- Ca2 F3 N1 Na2 (R3̄m): DFT-r2SCAN volume 13.9 Å³/atom
- As1 Sb1 Sr1 Zn1 (P4/nmm): DFT-r2SCAN magnetic moment 0.00 μB/atom
- Cl6 Rb2 Se1 (Fm3̄m): DD-RSH-CAM with spin-orbit coupling theoretical band gap 4.20 eV
- Mg2ZnTeO6 (R3): a calculation of effective masses (r2SCAN on HSE06's structure, without spin-orbit coupling) hole mass in the lightest direction 2.26 mₑ, hole mass in the heaviest direction 4.17 mₑ, holes' distance to the next band at their edge 0.31 eV, electrons' least distance to the next band, among the states near their edge 4.32 eV, holes' least distance to the next band, among the states near their edge 0.11 eV
- Cu20Ge19O30 (P2/m): DFT-r2SCAN formation energy -1.08 eV/atom
- LiCaCeIr3 (R3m): PBEsol with the coupling to phonons Sommerfeld coefficient γ 17.81 mJ/(mol K²)
- cristobalite-like boron orthophosphate: DD-r2SCANH excess of the least direct gap over the band gap by DD-r2SCANH 0.16 eV
- Be1 Ga2 Mo1 (I4/mmm): DFT-r2SCAN magnetic moment 0.00 μB/atom
- Cu1 Lu2 Si3 (Imm2): DFT-r2SCAN magnetic moment 0.00 μB/atom
- ordered LiI₀.₅Br₀.₅ (P3m1): r2SCAN+D4 formation energy -1.51 eV/atom
- CuTaO3 (R-3c): DFT-HSE06 theoretical band gap 2.10 eV [expt.: band gap 2.23 eV (powder, diffuse reflectance)]
- VH (vanadium monohydride) (I4̄m2), spin polarisation off: DFT-r2SCAN formation energy -0.23 eV/atom
- Bi1 O6 W1 Y1 (C2): DFT-r2SCAN magnetic moment 0.00 μB/atom
- As1 F1 Mg1 Zn1 (Cmcm): r2SCAN+rVV10 magnetic moment 0.00 μB/atom
- calcium metaborate-I: DFT-r2SCAN static dielectric constant 7.3
- I5 K2 N1 O1 Ru1 (Pnma): r2SCAN+rVV10 largest Brillouin figure n⁷p²/ρv 1715.5 10⁻⁹ m² s/kg, change of the mean refractive index with pressure 88.67 10⁻³ per GPa, largest stress-optic coefficient 78.3 per TPa, largest acousto-optic figure of merit for longitudinal sound 403.03 10⁻¹⁵ s³/kg
- RbICl2 (R-3m): DD-RSH-CAM with spin-orbit coupling theoretical band gap 4.47 eV
- Al1 Cl6 Hg2 Li1 (P1): r2SCAN+rVV10 energy above competing phases 16 meV/atom
- Cr1 Na1 Te2 (P3̄m1): r2SCAN+rVV10 electrons' least distance to the next band, among the states near their edge 0.27 eV, holes' least distance to the next band, among the states near their edge 0.00 eV
- Li3 Mg1 Sn4 (P4/mmm): DFT-PBEsol density 5.14 g/cm³, states at Fermi level 0.35 per eV per atom
- Ba2 Mg3 Mn1 Sb4 (P3m1): r2SCAN+rVV10 volume 31.6 Å³/atom
- Ca4 Ge6 Pd7 (Im3̄m): DFT-r2SCAN formation energy -0.74 eV/atom
- HP3-silicon(IV) sulfide: vdW-DF-cx theoretical band gap 2.85 eV
- Ga3 P2 Si5 (R3m): DFT-r2SCAN formation energy -0.15 eV/atom